compound	space group	case	theory	remark	result	expt.
SnSiO4	P21/c, no. 14	(001) plane strained biaxially by -1.2%	GLLB-SC	-	reciprocal of the direction-averaged inverse hole effective mass 1.591 m0	-
KBiHf2O6	P4/mmm	-	MACE-MPA-0 (machine-learned potential)	-	C44 39.87 GPa; Poisson's ratio νH in the Hill approximation 0.328; longitudinal wave velocity of the polycrystalline aggregate 5.532 km s⁻¹; transverse elastic wave velocity in the polycrystal 2.797 km s⁻¹; Debye temperature derived from elastic moduli 386.7 K	-
cadmium zinc selenide (CdZnSe2)	P3m1, no. 156	-	DFT (LDA)	-	theoretical band gap 0.76 eV	CdZnSe2 (alloy, F-43m): band gap 2.1 eV (experimental value quoted from Adachi's 2009 compilation)
mercury bromide (HgBr2)	-	free-standing 2D crystal	DFT (r2SCAN)	-	ionisation energy 7.32 eV	-
Ba2SrHfTi2O9	Cmmm, no. 65	-	vdW-DF	-	average volume per atom 13.8 Å³ per atom	-
Pt4S3Se3Te2	Pm, no. 6	under uniaxial strain of +1.6% in the [010] direction, other dimensions fixed	DFT (r2SCAN)	doubtful	density of states within about 0.4 eV of the Fermi energy 0.188 states/eV per atom	-
manganese iodide (MnI2)	-	free-standing 2D crystal	DFT-PBEsol	-	EA 4.21 eV	-
tin oxide (SnO2)	P3221, no. 154	-	HSE06@PBE	-	theoretical minimum vertical band gap 3.292 eV	SnO2 (P42/mnm): band gap 3.6 eV (300 K, optical)
WMoSe2Te2	P-6m2	-	r2SCAN+D3(BJ)	-	lowest zone-center optical phonon frequency (negative if imaginary) 24.63 cm^-1	-
CsMgF3	Pm-3m	-	DFT-PBE	-	average volume per atom 15.3 Å³ per atom	-
intermetallic Au3Cd2	P-3m1, no. 164	-	DFT (r2SCAN)	doubtful: it includes the strain energy of another functional's geometry	heat of formation -0.14 eV per atom	-
cadmium mercury sulfide (Cd5HgS6)	P-3m1, no. 164	-	MACE-MPA-0 (machine-learned potential)	-	heat of formation -0.42 eV per atom	-
intermetallic Mo11Fe2Ni13	R-3m, no. 166	-	DFT-PBE	-	net magnetic moment μ 0.18 μB per atom	-
NbTi3O8	C2/m	-1.2% biaxial strain in the (001) plane	PET-MAD-S 1.6 (machine-learned potential)	-	average volume per atom 10.7 Å³ per atom	-
C54 TiSi2	Fddd, no. 70	P = 12 GPa	DFT (LDA)	-	theoretical band gap 0.00 eV	TiSi2 (Fddd) at ambient pressure: band gap 0 eV (a metal, no gap)
intermetallic NbCu	R-3m, no. 166	-	DFT-PBE	-	heat of formation 0.25 eV per atom	-